Simulation summary

In the lab, bulk PbO (P4/nmm) shows a smallest direct gap of 2.84 eV (300 K, optical absorption). A sheet of β-lead monoxide (#57) (3 monolayers) was studied in r2SCAN+rVV10, where its calculated minimum vertical band gap equals 2.916 eV.
Within PBEsol, Sn<sub>Ga</sub> in In<sub>2</sub>GaAlO<sub>6</sub> (#146) (1/4 substitution) is found to have a cell length a of 5.223 Å, a cell parameter along the c axis of 14.17 Å, a ⟨d⟩ from the doped site to its 6 NNs of 2.088 Å and a relative change in mean atomic volume of 2.651 %.
Within LDA, the (11-20) surface of LaCuO3 (R-3c) (11.0 Å film) (remark: doubtful: the cells may differ in a second way, such as a distortion that only some of them made, so their differences needn't come from the stated change) is found to have a vacuum work function of 6.33 eV.
Within PBEsol, O<sub>C</sub> in hafnium monocarbide (HfC) (#139) (1-in-16 doping, with +0.5% equibiaxial strain parallel to (001)) is found to have an average DOS within approximately ±0.4 eV of the Fermi level of 0.168 states/eV per atom.